Simulation summary

Be1 O3 Zn2 (space group P42/mnm) by r²SCAN → energy of formation -2.02 eV/atom
In1 Ti1 V2 (space group Fm-3m) by r²SCAN → shear modulus 36 GPa, Young's modulus 97 GPa
Bi2RuO5 (space group P1) by r2SCAN+rVV10 (remark: the magnetic order is undecided) → net moment 0.06 μB/atom
C1 Sn1 Sr1 (space group Immm) by r²SCAN → calculated band gap 0.00 eV
Ag1 Cr1 Ge2 (space group Amm2) by r²SCAN → energy of formation 0.11 eV/atom
Sn3Se5 (space group P21/m) by r2SCAN+rVV10 → density 5.82 g/cm³, states at Fermi level 0.24 per eV per atom
In2 O5 Sn2 (space group P21/m) by r2SCAN+rVV10 → density 6.37 g/cm³, energy above competing phases 130 meV/atom, cohesive energy 4.52 eV/atom
In5 Mg3 Ru1 Tc1 (space group Cmcm), non-spin-polarized by r²SCAN → volume 22.3 Å³/atom
Bi1 Se2 (space group P21/m), non-spin-polarized by r2SCAN+rVV10 → volume 25.9 Å³/atom
Bi1 Cu2 Pd1 (space group Fm-3m) by r2SCAN+rVV10 → density 11.51 g/cm³, energy above competing phases 229 meV/atom, cohesive energy 3.74 eV/atom, states at Fermi level 0.25 per eV per atom
Be8 Co2 Mg1 Si1 (space group P-4m2) by r²SCAN → net moment 0.00 μB/atom
magnesite (MgCO3) (space group R-3c) by r2SCAN+U → volume 9.3 Å³/atom; vs experiment: volume 9.32 Å³/atom (diffraction)
Mo1 O8 V2 (space group P21/m) by r2SCAN+rVV10 → density 3.69 g/cm³, energy above competing phases 36 meV/atom, cohesive energy 5.84 eV/atom
BaIrO5 (space group P-1) by r2SCAN+rVV10 → largest atomic moment 0.24 μB, magnetisation 0.00 T, lead of parallel spins over the best other order -26 meV per magnetic atom
Ba1 I6 Mg1 Na2 (space group P21) by r²SCAN → shear modulus 6 GPa, Young's modulus 17 GPa
Li3 Mg2 Ni2 O8 Ru1 (space group Cmm2) by LDA+U (remark: with a gain too small to trust) → twist of the spin spiral, by the generalised Bloch theorem 356 ° per nm